Simulation summary

| compound | space group | case | functional | result | observed |
|---|---|---|---|---|---|
| tetragonal SnCoAg$_2$S$_4$ | I$\bar{4}$ | +1% equibiaxial strain in (001) | HSEsol | largest spin moment on one atom 2.510 μB | - |
| rhombohedral Bi$_2$CdCs$_4$Cl$_{12}$ | R$\bar{3}$m | - | HSE06 | theoretical smallest direct gap 3.974 eV; hole mass (harmonic mean over directions) 1.317 m_e | optical gap 3.2 eV (powder, diffuse reflectance) |
| tetragonal InAlAu$_2$Ti$_2$ | P$\bar{4}$m2 | - | PBEsol | volume 19.3 Å³ per atom | - |
| hexagonal WSe$_2$ | P$\bar{6}$m2 | -1.5% equibiaxial strain in (0001) | LDA | theoretical band gap 1.15 eV | unstrained WSe2 (P63/mmc): band gap 1.2 eV (indirect) |